First-principles data

| Formula | Symmetry | Case | Method | V/N [Å3/atom] | observed |
|---|---|---|---|---|---|
| NpSn3 | P4/mmm | +0.5% biaxial strain in the (100) plane | r2SCAN | 25.7 | unstrained NpSn3 (Pm-3m): volume = 24.77 Å³/atom (diffraction) |
| orthorhombic Sc2Ni3 | No. 64 | - | r2SCAN+rVV10 | 14.8 | - |
| tetragonal CaAgGa3 | No. 107 | - | r2SCAN | 20.0 | - |
| monoclinic ZrTi2GeO8 | No. 8 | pressurized to 10 GPa | rigid-ion Morse (force field) | 11.3 | - |
| monoclinic Pd5Ag | No. 12 | - | LDA | 14.4 | - |
| BeCd3Zn6S10 | Pm | - | HSE06 | 20.9 | - |
| tetragonal PbHgS2 | No. 123 | - | PBEsol | 23.4 | - |
| rhombohedral MnFeCo4Ga2 | No. 160 | R3m ordered phase, 50% dissimilar pairs | MACE-MPA-0 (machine-learned potential) | 11.9 | - |
| orthorhombic MgAgZn2Se4 | No. 40 | - | r2SCAN | 24.4 | - |
| Ga2PAs | P3m1 | - | PBEsol | 21.3 | - |
| rhombohedral CsHgN3O6 | No. 146 | -4.5% isotropic strain within the (0001) plane | r2SCAN | 14.9 | - |
| Zr2Te | Cmcm | -3% biaxial strain in the (010) plane | r2SCAN | 21.6 | - |
| monoclinic Ag4Au4Al | No. 8 | - | PET-MAD-S 1.6 (machine-learned potential) | 17.3 | - |
| monoclinic Co4AsP3Te4 | No. 8 | - | r2SCAN | 17.4 | - |
| monoclinic Al2Se3S2 | No. 8 | uniaxial [010] strain of +1% | r2SCAN | 23.9 | - |
| Ag13In3 | Amm2 | +2% uniaxial strain along [100] | PBEsol | 17.6 | - |